Compound	Space group	System	expt.	Method	Volume per atom [Å^3/atom]
CdAuY	P4/mmm, #123	-	-	PET-OMat-S (machine-learned potential)	23
Rb2Pb2AsBi	P3m1, #156	-	-	WC	38
ordered Pd2AgAl0.5Ga0.5	Pmmm, #47	SL with (m, n) = (2, 2)	-	SevenNet-l3i5 (machine-learned potential)	16
WTa2	P4/mmm, #123	-	-	GGA-PBEsol	17
ordered AlSb0.5As0.5	P-3m1, #164	SL with (m, n) = (2, 2)	-	r²SCAN	21
Pt2SnGeO2	Pc	2 + 2 superlattice	-	GGA-PBEsol	15
BaS3	Aea2, #41	-	BaS3 (P21212): volume 24.16 Å³/atom (diffraction)	r²SCAN	29
IrPtAl2	P-3m1	3 + 3 superlattice	-	r²SCAN	14
Rh3RuZr2Hf2	Amm2, #38	SL with (m, n) = (1, 1)	-	r²SCAN	18
AuCoCaSiGe	P-4m2, #115	SL with (m, n) = (2, 2)	-	GGA-PBEsol	17
delafossite CuAlO2	R-3m	-	volume 10.04 Å³/atom (diffraction)	MS2	10
Cd2ZnV	P4/mmm, #123	-	-	GGA-PBEsol	16
Ti2Pd2SiGe	Pmn21	-	-	HSE	15
AlRbAsH	R3m, #160	-	-	WC	23
PtAg5	P4/mmm	-	-	r²SCAN	17
Cr3Fe3N2	P312	2 + 2 superlattice	-	GGA-PBEsol	10